First-principles data

compound	space group	functional	volume [Å³ per atom]	experiment
CdTe	P6$_3$/m	r2SCAN+rVV10	42.4	CdTe (F-43m): volume = 34.01 Å³/atom (diffraction)
C$_{22}$H$_{30}$N$_2$O$_{12}$	P-1	r2SCAN+rVV10	8.3	-